crystal; symmetry; theory; V/N [Å3/atom]; experiment
double perovskite Ba2SmSbO6; -; r2SCAN; 15.6; volume = 15.37 Å³/atom (diffraction)
monoclinic KHoW2O8; -; r2SCAN; 13.0; -
Li2SO4·H2O; P2_1; r2SCAN; 10.2; volume = 10.33 Å³/atom (diffraction)
Ce4B2N5; C2/m; r2SCAN; 13.7; volume = 14.01 Å³/atom (diffraction)
Lu2MgS4; Fd-3m; r2SCAN; 23.4; volume = 23.44 Å³/atom (diffraction)
SmTiO3; Pnma; r²SCAN+U; 12.1; -
ZrSn2O6; P-31m; r2SCAN; 12.2; -
Cs2PoI6; Fm-3m; r²SCAN+rVV10; 45.5; volume = 45.52 Å³/atom (diffraction)